When Ti$_5$NbNi$_6$Ag$_3$ in Cmmm, No. 65 (middle dopant–dopant configuration) is calculated with hybrid DFT (HSE06) (remark: doubtful: it includes the strain energy of another functional's geometry), the defect–defect interaction energy (negative if attractive) is -0.074 eV.

When a neutral native Si interstitial in BaSi$_6$ in Cmcm, No. 63 (28 atoms/cell) is calculated with hybrid DFT (HSE06), the D(E) averaged from about 0.4 eV below to about 0.4 eV above E$_F$ is 0.276 states/eV per atom.

When a (100) film of LaBi3 (about 9 Å thick ({110} on the underlying tetragonal axes), with Mg for the outermost Bi) is calculated with DFT (r2SCAN), the D(E) averaged from about 0.2 eV below to about 0.2 eV above E$_F$ is 0.642 states/eV per atom.

We ran r²SCAN+D3(BJ)-ATM on the (110) surface of PdAu$_2$Sn$_4$ in C2/m, No. 12 (thickness t = 3.9 Å) and found that its electron work function is 4.44 eV.

When the (100) surface of Sr$_3$SiCl$_2$ in Immm, No. 71 (thickness t = 12.2 Å) is calculated with hybrid DFT (HSE06), the surface energy σ is 0.40 J/m2.

We ran DFT (LDA) on a Cu-for-Ge substitution in GeAs$_2$Te$_4$ in R$\bar{3}$m, No. 166 (substitution level 1/4) (remark: doubtful: it includes the strain energy of another functional's geometry) and found that its substitution energy E$_{sub}$ is 0.37 eV.

We ran HSE12 on the (10$\bar{1}$0) surface of MgFe$_2$ in P6$_3$/mmc, No. 194 (thickness t = 4.1 Å) and found that its magnetic moment is 1.93 μ_B/atom.

Measurements on BaSiO3 (P212121) find a = 4.58, b = 5.611, c = 12.431 Å (XRD, on the paper's own axes). When barium metasilicate in P2$_1$2$_1$2$_1$, No. 19 is calculated with DFT (r2SCAN), the unit cell dimension a is 4.589 angstrom, the lattice constant b is 5.617 angstrom and the length of lattice vector c is 12.48 angstrom.

We ran hybrid DFT (HSE06) on a (110)-oriented film of Hf$_3$RuZn$_2$ (thickness ≈ 9 Å) and found that its electron work function is 4.41 eV.

We ran DFT (r2SCAN) on a Se-for-Br substitution (site 1 of 2) in Rb$_2$WClBr$_5$ in I4mm, No. 107 (substitution level 1/20) and found that its D(E) averaged from about 0.4 eV below to about 0.4 eV above E$_F$ is 0.712 states/eV per atom.

We ran hybrid DFT (HSE06) on a Co-for-Ta substitution in ditantalum nitride in P$\bar{3}$1m, No. 162 (substitution level 1/18) and found that its substitution energy E$_{sub}$ is 2.10 eV.

We ran PET-OMat-S (machine-learned potential) on neutral Ir on the Zn site in ZnIr$_2$Sn$_2$ in P$\bar{3}$m1, No. 164 (30-site supercell, all Δμ = 0 relative to the elemental phases) and found that its formation energy is 1.26 eV.

We ran rVV10 on Ta2Ru5Rh in Amm2 and found that its D(E) averaged from about 0.4 eV below to about 0.4 eV above E$_F$ is 1.134 states/eV per atom and its excess enthalpy over a mechanical mixture of P63/mmc TaRh$_3$ and P63/mmc TaRu$_3$ is -1.835 meV atom⁻¹.

We ran DFT (r2SCAN) on V3AlC2 in P63/mmc and found that its D(E) averaged from about 0.4 eV below to about 0.4 eV above E$_F$ is 0.479 states/eV per atom.

We ran HISS on a neutral vacant Nb site in Ca$_2$CrNbO$_6$ in P2$_1$/c, No. 14 (40 atoms/cell) (remark: not the ground state) and found that its calculated maximum bandgap in the neighbourhood of the Fermi energy is 2.892 eV, its calculated HOMO-LUMO gap is 2.892 eV, its total spin moment m$_s$ of the cell is 7 μB and its maximum site-projected spin moment is 1.757 μB.

We ran LDA+U on the (010) surface of TiVO4 in Imm2 (3.8 Å film) (remark: doubtful: it includes the strain energy of another functional's geometry) and found that its surface energy σ is 0.75 J/m2.